G0W0@r²SCAN gives Mo2Nb2O11 (space group Imm2) a calculated band gap by G0W0 of 3.68 eV.
HSE06, as a correction to r²SCAN+rVV10 gives a (0001) slab of nickel pyrovanadate (space group P-3) (against: GaN) an ionisation energy by HSE06 of 9.74 eV and an electron affinity by HSE06 of 7.29 eV.
vdW-DF-cx predicts that Mo2VSi (space group P4_2/mmc) has a density of 8.10 g/cm³, an energy above competing phases of 29 meV/atom and a states at Fermi level of 0.51 per eV per atom.
r2SCAN predicts that Co2PrP2 (space group I4/mmm) (remark: 4f moments left out) has a largest atomic moment of 0.84 μB, a magnetisation of 0.26 T, a size of the spin polarisation at Fermi level of 10 % and a lead of parallel spins over the best other order of 6 meV per magnetic atom. Measurements on it find an ordered moment of 3.08 μB (for Pr, 1.6 K, neutron powder diffraction).
r2SCAN predicts that ZnTiGe (space group I4/mmm) has a formation energy of -0.41 eV per atom.
r2SCAN predicts that CsSiC3 (space group P-3m1) has a shear modulus of 38 GPa and a Young's modulus of 97 GPa.
r2SCAN predicts that Tc23Ti3Si3 (space group R3m) has a volume of 14.3 Å³ per atom.
r2SCAN gives a (310) slab of Mo2VSi6 (space group Immm) a surface energy of 2.22 J/m².